{"formula": "HgIn₄S₈Zn", "sg": "F4̄3m", "xc": "PBE", "ΔEf [eV atom⁻¹]": -0.52}
{"formula": "AlGaN₃Sc", "sg": "P3m1", "xc": "PBE", "remark": "doubtful: it includes the strain energy of another functional's geometry", "ΔEf [eV atom⁻¹]": -1.08}
{"formula": "Co₃Cu", "sg": "P6̄m2", "xc": "r²SCAN", "remark": "doubtful: it includes the strain energy of another functional's geometry", "ΔEf [eV atom⁻¹]": 0.07}
{"formula": "Mn4Cu", "sg": "R-3m", "xc": "r²SCAN", "remark": "doubtful: it includes the strain energy of another functional's geometry", "ΔEf [eV atom⁻¹]": 0.51}
{"formula": "AsGa₂P", "sg": "Cm", "xc": "PBE", "ΔEf [eV atom⁻¹]": -0.39}
{"formula": "TaW", "sg": "Cmmm", "xc": "PET-MAD-S 1.6 (machine-learned potential)", "ΔEf [eV atom⁻¹]": -0.06}
{"formula": "GeO₈SiZr₂", "sg": "Pmmm", "xc": "PBE", "remark": "doubtful: it includes the strain energy of another functional's geometry", "ΔEf [eV atom⁻¹]": -2.48}
{"formula": "Ge₄Se₅Sn₂Te", "sg": "P1", "xc": "r²SCAN", "remark": "doubtful: it includes the strain energy of another functional's geometry", "ΔEf [eV atom⁻¹]": -0.20}
{"formula": "AuCd₃", "sg": "Pm3̄m", "xc": "PBE", "remark": "doubtful: it includes the strain energy of another functional's geometry", "ΔEf [eV atom⁻¹]": -0.08}
{"formula": "Hf₆N₇Zr", "sg": "C2/m", "xc": "r²SCAN", "ΔEf [eV atom⁻¹]": -1.90}
{"formula": "AsGa₂In₂N₃", "sg": "Cm", "xc": "PET-OMAD-S (machine-learned potential)", "ΔEf [eV atom⁻¹]": 0.02}
{"formula": "MgCd2ZnO4", "sg": "Amm2", "xc": "r2SCAN+rVV10", "ΔEf [eV atom⁻¹]": -1.69}
{"formula": "AgBr₃Li₂", "sg": "C2/m", "xc": "MACE-MPA-0 (machine-learned potential)", "ΔEf [eV atom⁻¹]": -1.25}
{"formula": "BiSb3Se6", "case": "sheet", "xc": "LDA", "remark": "doubtful: it includes the strain energy of another functional's geometry", "ΔEf [eV atom⁻¹]": -0.23}
{"formula": "S₄TiZr", "sg": "Pc", "xc": "PBE", "ΔEf [eV atom⁻¹]": -1.26}
{"formula": "InB2Al3P6", "sg": "Cm", "xc": "PET-OMat-S (machine-learned potential)", "ΔEf [eV atom⁻¹]": -0.29}
{"formula": "Pb₂Se₂SnTe", "sg": "Imm2", "xc": "PBEsol", "ΔEf [eV atom⁻¹]": -0.43}
{"formula": "AuInTe₂", "sg": "P3m1", "xc": "MACE-MPA-0 (machine-learned potential)", "ΔEf [eV atom⁻¹]": -0.24}
{"formula": "GaIn₃Se₄", "sg": "Cm", "case": "2D sheet, 1-layer", "xc": "PBE+D3(BJ)", "ΔEf [eV atom⁻¹]": -0.43}
{"formula": "AgK₂P", "sg": "Cmcm", "xc": "PBE+D3(BJ)", "remark": "doubtful: it includes the strain energy of another functional's geometry", "ΔEf [eV atom⁻¹]": -0.35}
{"formula": "NbO₂S₂Ta", "sg": "Cm", "case": "2D sheet, 1-layer", "xc": "PBE+D3(BJ)", "ΔEf [eV atom⁻¹]": -1.64}
{"formula": "SiC₂ (silicon dicarbide)", "sg": "P3̄m1", "xc": "r²SCAN", "remark": "doubtful: it includes the strain energy of another functional's geometry", "ΔEf [eV atom⁻¹]": 0.35}
{"formula": "Ba₂Ca₄LiN₂Na", "sg": "Amm2", "xc": "PBEsol", "ΔEf [eV atom⁻¹]": -0.42}
{"formula": "C₃PbSi₃Sn", "sg": "Pm", "xc": "PET-OMAD-S (machine-learned potential)", "ΔEf [eV atom⁻¹]": 0.43}
{"formula": "S₅Se₃Sn₂Zr₂", "case": "2D sheet", "xc": "PBEsol", "ΔEf [eV atom⁻¹]": -0.86}
{"formula": "Au₂LuPt₂Zr", "sg": "Cm", "xc": "r²SCAN", "remark": "doubtful: it includes the strain energy of another functional's geometry", "ΔEf [eV atom⁻¹]": -1.00}
{"formula": "HfMo₂O₈Ti", "sg": "Pmmm", "xc": "PBE", "ΔEf [eV atom⁻¹]": -2.43}
{"formula": "O₄SiSn", "sg": "C2", "xc": "PBEsol", "ΔEf [eV atom⁻¹]": -2.10}
{"formula": "AsSSe₂Tl₃", "sg": "Cm", "xc": "PBEsol", "ΔEf [eV atom⁻¹]": -0.27}
{"formula": "C54 titanium disilicide", "sg": "Fddd", "xc": "PBE", "ΔEf [eV atom⁻¹]": -0.56, "lab value": "formation enthalpy = -170 kJ/mol, or -0.59 eV per atom (give or take 0.029, by high-temperature calorimetry)"}
{"formula": "Cs6TeSF2", "sg": "Fm-3m", "xc": "PBE", "ΔEf [eV atom⁻¹]": -1.62}
{"formula": "CGe₂Si", "sg": "P3m1", "xc": "PBE+D3(BJ)", "remark": "doubtful: it includes the strain energy of another functional's geometry", "ΔEf [eV atom⁻¹]": 0.53}